First-principles data

1. Sr6SnO8 (Fm-3m): HSE06 theoretical electronic band gap 4.0 eV
2. AlLa<sub>3</sub>O<sub>6</sub> (Cmc2<sub>1</sub>, #36): G0W0 with spin-orbit coupling theoretical electronic band gap 6.9 eV
3. Ga<sub>2</sub>Se<sub>2</sub>S (Imm2, #44): HSE06 theoretical electronic band gap 2.4 eV
4. Mn2Si (P63/mmc): r2SCAN theoretical electronic band gap 0.0 eV
5. Bi<sub>5</sub>Sr<sub>8</sub>As (I-4, #82): r²SCAN+rVV10 theoretical electronic band gap 0.0 eV
6. In<sub>2</sub>Li<sub>2</sub>SiS<sub>6</sub> (Cc, #9): HSE06 theoretical electronic band gap 3.3 eV [experiment: optical gap = 3.61 eV (at an unstated temperature)]
7. Dy4Cu3Ga (Im-3m): r2SCAN (remark: 4f levels left out) theoretical electronic band gap 0.0 eV
8. Ti<sub>15</sub>AlO<sub>32</sub> (P-4m2, #115): r²SCANh theoretical electronic band gap 0.5 eV
9. Ca4NF5 (Immm): HSE06 theoretical electronic band gap 3.6 eV
10. Tl<sub>2</sub>GeSe<sub>3</sub> (P-1, #2): HSE06 theoretical electronic band gap 1.6 eV [experiment: band gap = 1.7 eV (triclinic)]
11. erbium hafnate (Fd-3m, #227): HSE06 (remark: 4f levels left out) theoretical electronic band gap 4.4 eV
12. Zn<sub>2</sub>Si<sub>2</sub>AsP<sub>3</sub> (C2, #5): HSE06 theoretical electronic band gap 1.9 eV